DFT results

crystal, symmetry, case, experiment, functional, remark, result
Y2PtAs2(11-20) surface, P63mc, 8.5 Å slab, -, DFT (r2SCAN), doubtful, ionization potential 4.0 eV
SrSO3 (strontium sulphite), P21/m, "(010) facet, 5.3 Å slab", -, DFT-LDA, -, ionization potential 6.0 eV
GaAlAs2, Imm2, -, -, DFT-LDA, -, density of states N(E) averaged over approximately E_F ± 0.2 eV 0.390 states/eV per atom
KRh2As2, I4/mmm, "(101) surface, 11.4 Å film", -, MS0, -, density of states N(E) averaged over approximately E_F ± 0.2 eV 0.437 states/eV per atom
CrCu3Se4, P-43m, -, -, DFT (r2SCAN), -, density of states N(E) averaged over approximately E_F ± 0.4 eV 0.396 states/eV per atom; degree of spin polarisation around E_F 56.56 %; maximum local spin moment 1.843 μ_B
NbNiAs(001) surface, Pnma, 7.2 Å slab, -, r²SCAN+rVV10, -, E_surf 2.1 J m⁻²
L12 PtNi3, Pm-3m, "Ag incorporated on the Ni sublattice, on 1 of 24 sublattice sites", -, DFT (r2SCAN), -, unit-cell edge length a 3.644 Å; average nearest-neighbor distance at the 12-coordinate dopant site 2.647 Å; volumetric strain based on volume per atom 1.736 %
Mg14NiSn, P-6m2, "neutral B interstitial, 32-atom cell", -, DFT (r2SCAN), -, density of states N(E) averaged over approximately E_F ± 0.4 eV 0.363 states/eV per atom
PtPd5As, P4/mmm, "neutral Pd-site vacancy (11-fold site), 28-atom host supercell", -, hybrid DFT (HSE06), -, density of states N(E) averaged over approximately E_F ± 0.4 eV 0.464 states/eV per atom
BaMgAg2In2, C2/m, "Rb incorporated on the Ba sublattice, on 1 of 4 sublattice sites", -, DFT-LDA, -, density of states N(E) averaged over approximately E_F ± 0.4 eV 0.462 states/eV per atom
MgTa2S4, Pnnm, -, -, DFT (r2SCAN), -, modulus of rigidity (Hill average) 64.48 GPa; Young's modulus E in the Hill approximation 159.2 GPa; polycrystalline Poisson's ratio ν (Hill average) 0.235; polycrystalline P-wave velocity 5.219 km/s; transverse acoustic velocity v_T in polycrystalline form 3.073 km/s; elastic Debye temperature θ_D 387.8 K
Fe4Ir3Ni, C2/m, -, -, DFT (r2SCAN), not the ground state, density of states N(E) averaged over approximately E_F ± 0.4 eV 1.060 states/eV per atom; degree of spin polarisation around E_F -2.73 %; maximum local spin moment 2.837 μ_B
BiSbSeTe2, R-3m, "2D sheet, 2-layer slab", -, MS0, -, electron effective mass m* 0.09 m_e
MgBi2O6, P42/mnm, "Nb substituting for Bi, 1 in 8", "MgBi2O6 (P42/mnm): optical gap = 1.8 eV (at an unstated temperature, on a degenerate n-type polycrystal)", r²SCAN+rVV10, -, calculated largest energy gap near the Fermi level 0.498 eV; calculated energy gap between occupied and unoccupied states 0.498 eV
LaZr2NbO8, C2, "neutral O-site vacancy (3-fold site), 24 atoms per supercell, pure elements as reference", -, TM, doubtful: it includes the strain energy of another functional's geometry, defect formation enthalpy ΔH_f 5.2 eV
InGa3, P4mm, "Mg incorporated on the In sublattice, on 1 of 8 sublattice sites", -, DFT (PBEsol), -, substitution energy E_sub -0.4 eV